With DFT-r2SCAN, we obtain for F<sub>4</sub>LuS<sub>4</sub>Sc<sub>3</sub> (I4mm) a lattice constant a of 5.063 Å, a lattice constant c of 13.26 Å, a density of 5.024 g/cm³, a mean distance to the nearest neighbour of 2.447 Å, a shortest distance from Sc to its first shell of neighbours of 2.329 Å and a longest distance from Sc to its first shell of neighbours of 2.330 Å. Calculations on InMnO<sub>3</sub> (P6<sub>3</sub>/mmc) (at p = 3 GPa) with DFT-r2SCAN yield a lattice constant a of 3.383 Å, a lattice constant c of 11.59 Å, a density of 6.297 g/cm³, a mean distance to the nearest neighbour of 1.972 Å and a mean distance from the Mn site to its 5 nearest neighbours of 1.935 Å. With DFT-r2SCAN, we obtain for α-quartz SiO2 (P3221) a lattice constant a of 4.921 Å, a lattice constant c of 5.416 Å, a density of 2.635 g/cm³, a mean distance to the nearest neighbour of 1.612 Å and a mean distance from Si to its 4 nearest neighbours of 1.614 Å. In the lab, it shows a = 4.916, c = 5.408 Å (298 K, diffraction) and a density of 2.65 g/cm³ (β-quartz (low-temperature form, trigonal), 293 K). With HSE06+D3, we obtain for SSeZr (P2<sub>1</sub>/m) (biaxial ε<sub>∥</sub> = +1.5%, (100) plane) a lattice constant a of 6.162 Å, a lattice constant b of 3.777 Å, a lattice constant c of 6.528 Å, a density of 4.422 g/cm³, a mean distance to the nearest neighbour of 2.604 Å and a shortest distance from Se to its first shell of neighbours of 2.691 Å. With DFT-r2SCAN, we obtain for Nb<sub>6</sub>TiZr<sub>2</sub> (Fmmm) (at p = 3 GPa) a lattice constant a of 4.705 Å, a lattice constant b of 10.05 Å, a lattice constant c of 14.19 Å, a density of 7.801 g/cm³, a mean distance to the nearest neighbour of 2.800 Å and a shortest distance from Ti to its first shell of neighbours of 2.937 Å. Calculations on α-Ge with DFT-r2SCAN yield a lattice constant a of 5.675 Å, a density of 5.280 g/cm³, a mean distance to the nearest neighbour of 2.457 Å, a shortest distance from Ge to its first shell of neighbours of 2.457 Å and a longest distance from Ge to its first shell of neighbours of 2.457 Å. In the lab, Ge (Fd-3m) shows a = 5.65 Å (experimental reference value) and a density of 5.36 g/cm³ (298 K). With DFT-r2SCAN, we obtain for S<sub>2</sub>Se<sub>2</sub>TeZn<sub>5</sub> (R3m) a lattice constant a of 3.992 Å, a lattice constant c of 49.01 Å, a density of 4.984 g/cm³ and a mean distance to the nearest neighbour of 2.402 Å. Calculations on AgGaHg<sub>2</sub>S<sub>4</sub> (I-42m) (biaxial ε<sub>∥</sub> = +2%, (001) plane) with DFT-HSE06 yield a lattice constant a of 5.968 Å, a lattice constant c of 10.81 Å, a density of 6.096 g/cm³, a mean distance to the nearest neighbour of 2.405 Å, a shortest distance from Hg to its first shell of neighbours of 2.567 Å and a longest distance from Hg to its first shell of neighbours of 2.567 Å. Calculations on AgMgSe<sub>4</sub>Zn<sub>2</sub> (I-42m) with DFT-r2SCAN yield a lattice constant a of 5.640 Å, a lattice constant c of 12.27 Å, a density of 4.925 g/cm³ and a mean distance to the nearest neighbour of 2.483 Å. Calculations on Ba<sub>2</sub>HfSe<sub>4</sub> (I4/mmm) (biaxial ε<sub>∥</sub> = +1%, (001) plane) with DFT-HSE06 yield a lattice constant a of 5.218 Å, a lattice constant c of 16.27 Å, a density of 5.764 g/cm³, a mean distance to the nearest neighbour of 2.789 Å, a shortest distance from Se to its first shell of neighbours of 2.609 Å and a longest distance from Se to its first shell of neighbours of 2.669 Å. Calculations on HgS<sub>3</sub>TeZn<sub>3</sub> (R3m) with DFT-r2SCAN yield a lattice constant a of 3.979 Å, a lattice constant c of 40.31 Å, a density of 5.593 g/cm³, a mean distance to the nearest neighbour of 2.411 Å, a shortest distance from Hg to its first shell of neighbours of 2.497 Å and a longest distance from Hg to its first shell of neighbours of 2.762 Å. Calculations on N<sub>2</sub>SrZr (R-3m) (biaxial ε<sub>∥</sub> = +3.6%, (0001) plane) with DFT-HSE06 yield a lattice constant a of 3.484 Å, a lattice constant c of 17.46 Å, a density of 5.613 g/cm³, a mean distance to the nearest neighbour of 2.406 Å, a shortest distance from Sr to its first shell of neighbours of 2.673 Å and a longest distance from Sr to its first shell of neighbours of 2.673 Å. In the lab, unstrained N2SrZr (R-3m) shows a = 3.373, c = 17.676 Å (powder X-ray diffraction). With HSE06+D3, we obtain for FIrS (P3m1) a lattice constant a of 3.343 Å, a lattice constant c of 4.888 Å, a density of 8.538 g/cm³, a mean distance to the nearest neighbour of 2.247 Å, a shortest distance from Ir to its first shell of neighbours of 2.244 Å and a longest distance from Ir to its first shell of neighbours of 2.254 Å. Calculations on herzenbergite (SSn) (biaxial ε<sub>∥</sub> = -2.25%, (001) plane) with DFT-r2SCAN yield a lattice constant a of 11.09 Å, a lattice constant b of 3.866 Å, a lattice constant c of 4.705 Å, a density of 4.965 g/cm³, a mean distance to the nearest neighbour of 2.619 Å and a shortest distance from Sn to its first shell of neighbours of 2.619 Å. When SSn (Pnma) is measured, a = 11.19, b = 3.98, c = 4.33 Å (295 K, synchrotron powder XRD, on the paper's own axes). When unstrained SSn (orthorhombic, Pnma) is measured, the density is 5.08 g/cm³. Calculations on Cl<sub>2</sub>HgMn (C2/m) (biaxial ε<sub>∥</sub> = +0.8%, (010) plane) with DFT-PBEsol yield a lattice constant a of 6.201 Å, a lattice constant b of 3.560 Å, a density of 5.237 g/cm³, a mean distance to the nearest neighbour of 2.757 Å, a shortest distance from Mn to its first shell of neighbours of 2.489 Å and a longest distance from Mn to its first shell of neighbours of 2.505 Å. With DFT-r2SCAN, we obtain for O<sub>9</sub>SnSr<sub>3</sub>Ti<sub>2</sub> (P-3m1) a lattice constant a of 5.596 Å, a lattice constant c of 6.862 Å, a density of 5.544 g/cm³, a mean distance to the nearest neighbour of 2.119 Å, a shortest distance from O to its first shell of neighbours of 1.941 Å and a longest distance from O to its first shell of neighbours of 2.030 Å.